Computed values

Experiment gives unstrained WN (P-6m2) a volume of 10.23 Å³/atom (diffraction). With r²SCAN, we obtain for NbO-type WN ((001) in-plane biaxial strain of +2%) a V/N of 11.9 Å3/atom.
With PET-MAD-S 1.6 (machine-learned potential), we obtain for Rb2NaInF6 (space group #87) (remark: doubtful) a V/N of 16.2 Å3/atom.